Calculated properties

HSE06@PBE predicts that beta-quartz silicon(IV) oxide ((0001) biaxial strain, ε = +0.8%) has a calculated minimum direct band gap of 7.662 eV. Measurements on unstrained SiO2 (P42/mnm) find an optical gap of 8.75 eV (single crystal, 290 K, optical absorption threshold).
PBE+D3(BJ) predicts that hexagonal tungsten(IV) sulfide [P63/mmc, hexagonal] has a calculated minimum direct band gap of 1.835 eV. As measured, WS2 (P63/mmc) has a smallest direct gap of 1.97 eV (roughly, as the A exciton's energy, at an unstated temperature, by spectroscopic ellipsometry, on exfoliated multilayer flakes).
rigid-ion Morse (force field) gives tetragonal ordered Ba0.5Ca0.5SnO3 [P4/mmm, tetragonal] a V/N of 13.5 Å^3/atom.
GLLB-SC predicts that a sheet of SnGeSeTe has a calculated electronic band gap of 1.13 eV.
GGA-PBEsol predicts that monoclinic Cd1 H2 O4 Sn1 [Pm, monoclinic] has a V/N of 10.1 Å^3/atom.
GGA-PBE gives AgIO3 [P63] a formation energy from the elements of -0.07 eV per atom. When AgIO3 (Pca21) is measured, the formation enthalpy is -41.7 kcal/mol (298 K).
PET-OMat-S (machine-learned potential) predicts that orthorhombic Hf2 Nb1 O8 Zr1 [Pmm2, orthorhombic] ((001) biaxial strain, ε = +1.6%) has a strain energy of 9.393 meV per atom and an average in-plane normal stress (+ tensile, − compressive) of 8.157 GPa.
GFN1-xTB (tight binding) gives spinel magnesium gallium oxide ((001) biaxial strain, ε = +2%) a strain energy of 2.192 meV per atom and an average in-plane normal stress (+ tensile, − compressive) of 1.543 GPa.
GGA-PBE gives alpha′-digallium trisulfide [Cc, monoclinic] a density of 3.422 g/cc, a lattice constant a of 6.513 angstrom, a b-axis length of 11.46 angstrom, a lattice parameter c of 6.465 angstrom, a cell angle beta (conventional cell) of 108.6 ° and a first-shell ⟨d⟩ at the S site of 2.334 angstrom. Measurements on it find a density of 3.6 g/cm³ and a = 11.121, b = 6.409, c = 7.012 Å (powder, synchrotron X-ray diffraction, on the paper's own axes).
GGA-PBE predicts that orthorhombic La1 N2 O1 Ta1 [Fmmm, orthorhombic] (-2% strain applied along the [010] axis) has a calculated minimum direct band gap of 0.975 eV. When unstrained La1 N2 O1 Ta1 (alloy, Imma) is measured, the band gap is 2.0 eV (optical measurement).
GGA-PBE predicts that monoclinic InGaO3 has a V/N of 12.1 Å^3/atom. Experiment gives InGaO3 (P63/mmc) a volume of 11.42 Å³/atom (diffraction).
SevenNet-l3i5 (machine-learned potential) gives monoclinic Mo1 O8 V3 [C2/m, monoclinic] ((001) biaxial strain, ε = -1.5%) a strain energy of 3.084 meV per atom and an average in-plane normal stress (+ tensile, − compressive) of -3.002 GPa.
WC gives cubic Hg1 Sn1 Zn2 [F-43m, cubic] (at p = 4 GPa) (remark: doubtful) a density of states within about 0.2 eV of the Fermi energy of 0.358 states/eV per atom.
DFT-LDA gives trigonal ordered W0.5Mo0.5S1.25Se0.75 [P3m1, trigonal] ((0001) biaxial strain, ε = +1.5%) a calculated minimum direct band gap of 0.487 eV.
GGA-PBEsol gives monoclinic Mo1 Ta1 W2 [P2/m, monoclinic] a V/N of 16.0 Å^3/atom.
GGA-PBEsol gives HfZrTi2O8 [Imm2] (+0.8% biaxial strain in the (001) plane) a calculated minimum direct band gap of 2.566 eV.
GGA-PBE predicts that trigonal lithium metaniobate (at p = 6 GPa) (remark: without LO-TO splitting) has a top zone-centre optical mode of 875 1/cm. Experimentally, LiNbO3 (R-3) at ambient pressure has a highest zone-centre phonon of 738 cm⁻¹ (powder, Raman scattering).
LAK predicts that cubic iron monosilicide [Fm-3m, cubic] (remark: not the ground state) has a density of states within about 0.2 eV of the Fermi energy of 0.843 states/eV per atom, an average Fermi velocity of 5.816 10⁵ m/s, a spin polarization ratio near the Fermi energy of -47.85 % and a maximum spin magnetic moment on a single atom of 2.683 Bohr magnetons.
PBE+U predicts that monoclinic Co2 Ga2 O8 Si1 [C2/m, monoclinic] has a maximum spin magnetic moment on a single atom of 0.000 Bohr magnetons.
DFT-LDA predicts that monoclinic Pb6 S1 Se2 Te3 [C2/m, monoclinic] ((001) biaxial strain, ε = +2.4%) has a calculated minimum direct band gap of 0.399 eV.
GGA-PBEsol predicts that Cu3TeS3Cl [R3m] (+3% biaxial strain in the (0001) plane) has a conduction-band effective mass of 0.32 m0.
r²SCAN predicts that rhombohedral B1 In1 P1 Sb1 [R3m, rhombohedral] has a Voigt–Reuss–Hill shear modulus of 49.35 GPa, a VRH Young's modulus of 121.9 GPa, an elastic tensor component C11 of 144.9 GPa, an elastic tensor component C12 of 39.05 GPa and an elastic tensor component C13 of 34.36 GPa.
r2SCAN+rVV10 predicts that orthorhombic Bi1 O4 Se2 Y3 [Amm2, orthorhombic] ((010) biaxial strain, ε = +1%) has a calculated minimum direct band gap of 2.488 eV.
GGA-PBEsol predicts that rhombohedral Co1 Fe2 Ni2 [R3m, rhombohedral] has a density of states within about 0.2 eV of the Fermi energy of 1.141 states/eV per atom, a spin polarization ratio near the Fermi energy of -56.62 % and a maximum spin magnetic moment on a single atom of 2.430 Bohr magnetons.
r2SCAN+rVV10 gives V2WMoS8 [Pmm2] (+0.75% biaxial strain in the (010) plane) a calculated electronic band gap of 0.00 eV.
PET-MAD-S 1.6 (machine-learned potential) predicts that half-Heusler TiPdSn has a Voigt–Reuss–Hill shear modulus of 51.91 GPa, a VRH Young's modulus of 136.0 GPa, an elastic tensor component C11 of 175.5 GPa, an elastic tensor component C12 of 91.37 GPa, an elastic tensor component C44 of 59.75 GPa and a VRH Poisson's ratio of 0.310.
GGA-PBE predicts that wurtzite zinc monoselenide has a calculated electronic band gap of 1.20 eV. Experiment gives it a band gap of 2.83 eV (wurtzite, 300 K, direct).
rev-vdW-DF2 predicts that hexagonal boron nitride [P-6m2, hexagonal] has a V/N of 8.8 Å^3/atom. Experiment gives BN (F-43m) a volume of 5.91 Å³/atom (diffraction).
PBE+SOC gives orthorhombic Ge2 Si2 Ta1 Ti1 [F222, orthorhombic] (applied [010]–[001] shear of +3%) a calculated electronic band gap of 0.00 eV.
GGA-PBE gives hexagonal titanium orthosilicate [P-6m2, hexagonal] (+1% strain applied along the [11-20] axis) a strain energy of 0.465 meV per atom and an applied uniaxial stress (σ > 0 for tension) of 0.772 GPa.
vdW-DF-C09 predicts that tetragonal Al1 Cu1 Ge1 Se4 [I-4, tetragonal] has a calculated minimum direct band gap of 1.016 eV.
GGA-PBEsol predicts that rhombohedral ordered In0.5Ga0.5N [R-3m, rhombohedral] has a wavenumber of the lowest-lying optical phonon at the Brillouin zone centre (negative if imaginary) of 128.1 1/cm.